Computed values

| formula | symmetry | case | method | remark | result | measured |
|---|---|---|---|---|---|---|
| cotunnite-type CaH₂ | - | - | r2SCAN | - | volume 11.8 Å³/atom | volume = 12.23 Å³/atom (293 K, diffraction) |
| calcium iodide CaI₂ | P3̄m1 | on the r2SCAN+rVV10 structure | G0W0 from r2SCAN, plus r2SCAN's shift by spin-orbit coupling | - | calculated band gap 5.80 eV | band gap = 6.0 eV |
| Ba₃Bi₂TeO₉ | P3̄c1 | on the r2SCAN structure | G0W0 from HSE06 | - | calculated least direct gap 4.03 eV | - |
| siderite (FeCO₃) | R3̄c | - | B3LYP | in its own antiferromagnetic order | magnetic moment 0.00 μB/atom | - |
| LiBH₄ | Pnma | - | optB86b-vdW | - | formation energy -0.35 eV/atom | formation enthalpy = -190.8 kJ/mol (298 K) |
| zinc blende ZnTe | - | - | PBE | - | volume 29.7 Å³/atom | volume = 28.08 Å³/atom (diffraction) |
| pyrite-type NiSe₂ | Pa3̄ | - | r2SCAN | - | lattice constant a 6.034 Å | a = 5.991 Å (penroseite) |
| titanium gallium nitride Ti₂GaN | P6₃/mmc | - | revTPSS | - | elastic constant C33 301 GPa; elastic constant C44 133 GPa; elastic constant C66 120 GPa | - |
| Heusler Ru2HfSn | Fm-3m | - | PBEsol | - | lattice constant a 6.369 Å | - |
| jalpaite Ag₃CuS₂ | - | - | optB88-vdW | - | lattice constant a 8.591 Å; lattice constant c 12.100 Å | a = 8.637, c = 11.769 Å (powder XRD) |
| α-Ca | - | - | rVV10 | - | lattice constant a 5.453 Å | a = 5.56 Å (α, fcc, 298 K) |
| langbeinite Tl₂Cd₂(SO₄)₃ | - | - | revPBE+D3 | D3 may have made this false | lattice constant a 10.575 Å | a = 10.374 Å (diffraction) |
| Sm₂Ti₂O₅S₂ | I4/mmm | - | RPBE | - | formation energy -2.75 eV/atom | - |
| hexagonal WC | P6̄m2 | - | optB88-vdW | - | volume 10.6 Å³/atom | volume = 10.38 Å³/atom (300 K, diffraction) |
| Rb2CO3 | P21/c | - | revPBE | it relaxed far from the starting structure | formation energy -1.64 eV/atom | formation enthalpy = -1179 kJ/mol (298 K) |
| defect stannite HgIn₂Te₄ | - | - | PBE+D3 | - | elastic constant C33 39.2 GPa; elastic constant C44 19.1 GPa; elastic constant C66 25.1 GPa | C33 = 44.7 GPa (defect stannite, single crystal, 77 K, ultrasonic), C44 = 21.4 GPa (defect stannite, single crystal, 77 K, ultrasonic), C66 = 24.1 GPa (defect stannite, single crystal, 77 K or room temperature, ultrasonic pulse superposition) |
| D023 HfAl3 | I4/mmm | - | BEEF-vdW, with its ensemble's spread | - | formation energy -0.40 eV/atom | formation enthalpy = -148 kJ/mol (give or take 0.021, at 300 K, by direct drop calorimetry) |
| beta-pyrochlore CsOs₂O₆ | - | - | r2SCAN | - | spin moment of Os 0.69 μB | - |
| spinel HgCr₂Se₄ | - | - | r2SCANh | - | formation energy -0.77 eV/atom | - |
| tetragonal KN₃ | - | - | RPBE | - | electronic permittivity 2.30 | electronic permittivity = 2.3 |
| barium zinc vanadium oxide Ba₂ZnV₂O₈ | P2₁/c | - | PBEsol | - | lattice constant a 7.863 Å; lattice constant b 16.038 Å; lattice constant c 6.134 Å; cell angle β 90.38 degrees | - |
| orthorhombic LaFeO₃ | Pnma | - | r2SCANh | - | formation energy -2.88 eV/atom | formation enthalpy = -1351 kJ/mol (compiled experimental thermochemistry) |
| alpha-Cr₂O₃ | - | on the r2SCAN+U structure | r2SCAN+U with independent particles and HSE06's gap, at long wavelengths | - | refractive index 2.26; birefringence 0.0295 | refractive index = 2.551 (at 589 nm, 298 K) |
| trirutile NiTa₂O₆ | - | on the r2SCAN+U structure | r2SCAN+U with independent particles and HSE06's gap, at long wavelengths | - | refractive index 2.19; birefringence 0.0856 | - |
| Ag2PdO2 | Immm | on the r2SCAN structure | evGW0 | - | calculated band gap 1.00 eV | - |
| LaPdBi | F-43m | - | vdW-DF3-opt2 | - | formation energy -0.98 eV/atom | - |
| LiClO4 | Pnma | - | RPBE | - | calculated band gap 5.65 eV | - |
| ReCl3 | R-3m | - | PBEsol | it relaxed far from the starting structure | volume 28.7 Å³/atom | volume = 26.13 Å³/atom (diffraction) |
| 2H-WSe₂ | - | - | PBE+U | - | highest phonon at Γ with LO-TO splitting 300 cm⁻¹ | - |
| barium zinc fluoride BaZnF₄ | Cmc2₁ | - | PBE0 | - | calculated least direct gap 7.91 eV | - |
| cesium manganese bromide CsMnBr₃ | P6₃/mmc | - | SCAN | in its own antiferromagnetic order | magnetic moment 0.00 μB/atom | - |
| ZrI3 | Pmmn | - | vdW-DF2 | - | lattice constant a 6.882 Å; lattice constant b 13.136 Å; lattice constant c 7.595 Å | a = 6.679, b = 12.594, c = 7.292 Å (293 K, diffraction, on the paper's own axes) |